When CrTi$_4$O$_{11}$(100) surface in P2$_1$/m is calculated with band alignment in G0W0 (on r²SCAN's bands), the ionization energy (G0W0) is 9.01 eV and the G0W0 electron affinity of the most stable surface is 6.58 eV.

We ran DFT-HSE06 on spinel MgSc$_2$Se$_4$ in Fd$\bar{3}$m and found that its computed E$_g$^dir is 2.03 eV. Experiment gives it an optical gap of 2.3 eV (a weak edge, below a stronger one near 2.8 eV, at 295 K, from a Tauc plot of absorption, on a powder).

When Na$_2$Pt$_3$P(0001) surface in R$\bar{3}$m is calculated with DFT-r2SCAN (remark: on (0001), O next to Na and Pt, H to Pt), the r2SCAN dissociative adsorption energy of H$_2$O (adjacent fragments) is -0.03 eV.

We ran DFT-r2SCAN on BaHf$_{12}$Se$_8$ in P4/mmm and found that its E$_{form}$ is -1.08 eV/atom.